Simulation summary

[revPBE] HgZn2Se3 (Immm): computed energy band gap = 0.00 eV
[MACE-MPA-0 (machine-learned potential)] GaVC2 (R3m) (remark: without LO-TO splitting): highest optical phonon frequency at Γ = 627 cm⁻¹
[r2SCAN] ZrTi3Si4 (P21/m), uniaxial strain ε = +0.75% along [010]: strain energy per atom = 0.497 meV/atom, applied uniaxial stress (σ > 0 for tension) = 1.572 GPa
[PBEsol] Ga2PSb (P4/mmm): mean atomic volume = 20.1 A^3/atom
[SevenNet-0 (machine-learned potential)] VWGe2Si2 (P4/mmm), -1% equibiaxial strain in (001): mean atomic volume = 13.9 A^3/atom
[BLYP+D3] NaMg4LaP4 (P2/m): hole effective mass (harmonic mean over directions) = 0.373 m₀
[PET-OMat-S (machine-learned potential)] In7P6As (Imm2): lowest ω_opt(Γ) (< 0 if imaginary) = 40.69 cm⁻¹
[spline MEAM (force field)] Si (Ia-3): Voigt–Reuss–Hill shear modulus = 83.14 GPa, E_VRH = 213.5 GPa, ΔE relative to C2/m = 24.96 meV/atom, Poisson's ratio ν_H in the Hill approximation = 0.284, H_V (empirical estimate) = 12.55 GPa, polycrystalline longitudinal sound velocity = 10.08 km/s [experimental value: Si (Fd-3m): shear modulus = 66.6 GPa (isotropic aggregate from single-crystal elastic constants), Poisson's ratio = 0.27 (298 K), longitudinal speed of sound = 8.4 km/s (298 K); Si (amorphous): Knoop hardness = 1183 kgf/mm²; Si (phase not stated): Young's modulus = 165 GPa (melt-infiltrated phase in SiC/SiC composite matrix, nanoindentation)]
[PBE] Li2NbOsO6 (R3), -0.8% equibiaxial strain in (0001): electronic DOS in a window of about ±0.2 eV centered on the Fermi energy = 0.372 states/eV per atom, spin polarization P close to the Fermi level = 43.12 %, largest atomic spin magnetic moment = 1.536 Bohr magnetons, strain energy per atom = 1.157 meV/atom, mean biaxial stress (tension positive) = -1.733 GPa
[revTPSS] PdCd3 (Pm-3m), uniaxial strain ε = -3% along [001]: electronic DOS in a window of about ±0.2 eV centered on the Fermi energy = 0.300 states/eV per atom, ⟨v_F⟩ = 11.76 10⁵ m/s
[WC] CoFe (Pm-3m), uniaxial strain ε = -2% along [111]: electronic DOS in a window of about ±0.2 eV centered on the Fermi energy = 0.755 states/eV per atom, spin polarization P close to the Fermi level = -64.55 %, largest atomic spin magnetic moment = 2.691 Bohr magnetons [experimental value: unstrained CoFe (ordered CsCl type, Pm-3m): ordered moment = 3.05 μB (for Fe, approximate)]
[PBE] Li2HfWO6 (C2), uniaxial strain ε = -0.8% along [001]: longest O bond length in the first coordination shell = 2.171 Å, avg. transverse strain ε_T = -0.047 %
[PBE+U] Bi2MnFeO6 (P21/c): largest atomic spin magnetic moment = 4.250 Bohr magnetons
[LDA] CuSbN2 (I-42d): mean atomic volume = 12.9 A^3/atom
[Stillinger-Weber (force field)] Cd3ZnTe4 (P-43m): Voigt–Reuss–Hill shear modulus = 20.49 GPa, E_VRH = 53.45 GPa, C11 = 66.87 GPa, C12 = 34.77 GPa, C44 = 24.13 GPa, Poisson's ratio ν_H in the Hill approximation = 0.304
[GW (G0W0 from PBE)] Ti2SiGeO8 (Imm2), -3% equibiaxial strain in (001): computed energy band gap = 3.22 eV
[GW (G0W0 from PBE)] InAlN2 (R-3m): computed direct gap E_g,dir = 2.983 eV [experimental value: Al0.5In0.5N (alloy, wurtzite, P63mc): optical gap = 2.56 eV (film, sputtered on sapphire, degenerate n-type 10^20-10^21 cm-3, Burstein-Moss shifted)]
[PBE] β-Si3N4 (P63/m), started as P63/m (remark: without LO-TO splitting): highest optical phonon frequency at Γ = 1028 cm⁻¹ [experimental value: highest zone-centre phonon = 1047 cm⁻¹ (Raman)]
[PBE] tungsten(IV) sulfide (WS2) (P63/mmc), +3.6% equibiaxial strain in (0001): electron band mass = 0.41 m₀
[r2SCAN] WMoSe4, two-dimensional crystal, in-plane ε_xx = ε_yy = +2% (remark: doubtful): hole effective mass (harmonic mean over directions) = 2.289 m₀
[MS2] V2MnCoAs2 (R3m), -4.5% biaxial strain in the (11-20) plane, other dimensions held: computed direct gap E_g,dir = 0.447 eV
[PBE] RbScHf2O6 (Amm2), at 2.5 GPa: mean atomic volume = 13.9 A^3/atom
[r2SCAN] zirconium(III) nitride (ZrN) (P63/mmc): mean atomic volume = 12.1 A^3/atom [experimental value: ZrN (Fm-3m): volume = 11.99 Å³/atom (diffraction)]
[LDA] VMoC2 (R-3m), P = 9 GPa: mean atomic volume = 9.1 A^3/atom
[RPBE] CsCl-type HfRu: C44 = 77.29 GPa, Poisson's ratio ν_H in the Hill approximation = 0.285, polycrystalline longitudinal sound velocity = 4.837 km/s, isotropic aggregate V_S = 2.652 km/s, θ_D from elastic constants = 339.4 K
[HSE06@PBE] BAlN2 (P3m1): computed energy band gap = 5.52 eV
[LDA] ScGaAl2O6 (R3), (10-10) plane strained biaxially by +3.6%, remaining dimensions unchanged: strain energy per atom = 35.02 meV/atom, mean biaxial stress (tension positive) = 15.80 GPa
[PBEsol] cubic hafnium(IV) oxide (Fm-3m) (remark: doubtful): ⟨d_NN⟩ = 2.174 Å, cell length a = 5.020 Å, average Hf-site bond length (8 nearest neighbors) = 2.174 Å [experimental value: a = 5.115 Å (diffraction)]
[PBE] B2 LaZn, -3% equibiaxial strain in (111): electronic DOS in a window of about ±0.2 eV centered on the Fermi energy = 1.049 states/eV per atom, ⟨v_F⟩ = 4.145 10⁵ m/s, strain energy per atom = 17.31 meV/atom, mean biaxial stress (tension positive) = -3.513 GPa
[GLLB-SC] Hf3SiO8 (C2/m), +2% biaxial strain in the (010) plane: computed energy band gap = 5.50 eV
[PBE] Cd2HgS2Se (P3m1), (0001) plane strained biaxially by +1.6%, remaining dimensions unchanged: strain energy per atom = 4.451 meV/atom, mean biaxial stress (tension positive) = 1.712 GPa
[PBEsol] Ga7AlP6Sb2 (Pm), (001) plane strained biaxially by -3%, remaining dimensions unchanged: ⟨d_NN⟩ = 2.343 Å, minimum first-shell coordination distance d_min of Al = 2.286 Å, longest Al bond length in the first coordination shell = 2.528 Å